Calculated properties

crystal	symmetry	system	theory	remark	WF [eV]	experiment
Au3SnBi3	-	(10-11) film, about 14 Å thick (on the ordered crystal's own axes)	optB88-vdW	-	4.19	-
orthorhombic LaRh₂Zn₅(010) surface	Immm	7.5 Å thin film	GGA-PBEsol	-	4.06	-
Sr2PdAl	R3m	(11-20) surface, 4.4 Å film	r²SCAN	-	2.79	-
monoclinic NiAu₂Sn₄(001) surface	C2/m	17.3 Å thin film	r²SCAN	-	4.59	-
Co2NiGa3	P4/mmm	(110) surface, 3.9 Å film	GGA-PBEsol	-	4.75	-
orthorhombic BaCu₂Si(100) surface	Pmmn	12.5 Å thin film	GGA-PBEsol	-	3.07	-
tetragonal WRu₃(100) surface	I4/mmm	9.5 Å thin film	AM05	-	4.31	-
Sr2Ni3	-	(100) film, about 8 Å thick, with Ca for the outermost Sr	r²SCAN	doubtful: the cells may be in different spin or electronic states, so their differences needn't come from the stated change	2.97	-
BaPt2Al2	I4/mmm	(100) surface, 8.5 Å film	HSE	-	3.33	-
MnP-type IrSi	Pnma	(110) surface, 5.6 Å film	HSE	-	4.83	IrSi (Pnma): work function = 5.08 eV (photoemission in UHV)
tetragonal VMoRu(100) surface	P4/nmm	6.0 Å thin film	HSEsol	-	3.89	-
tetragonal BaPdGe₃(100) surface	I4mm	4.5 Å thin film	optB88-vdW	-	3.82	-